Computed values

Compound	Space group	experimental value	Method	Compression modulus [GPa]
Hf5W3O19	C2	-	r²SCAN	129
stannic sulfate (Sn(SO4)2)	P2_1/c	-	r²SCAN	56
K2HfO3	Cmcm	-	r²SCAN	54
Mn2Pd5In	Pbam	-	r²SCAN	149
Ta6MoN7	P-62m	-	r²SCAN	329
Ca2GaPN4	I-4	-	r²SCAN	135
CrVO4-type titanium orthosilicate	-	-	r²SCAN	126
CoCrO4	Cmcm	-	r²SCAN+U	79
Sc4Pt12Be	Im-3m	-	r²SCAN	209
pyrostilpnite silver orthothioantimonite	-	-	r²SCAN	29
Tl2InCr2HfSe8	C2/m	-	r²SCAN	32
ε-bismuth trioxide	-	Bi2O3 (alpha, monoclinic, P21/c): bulk modulus = 85.4 GPa (powder, 300 K, high-pressure synchrotron XRD)	r²SCAN	28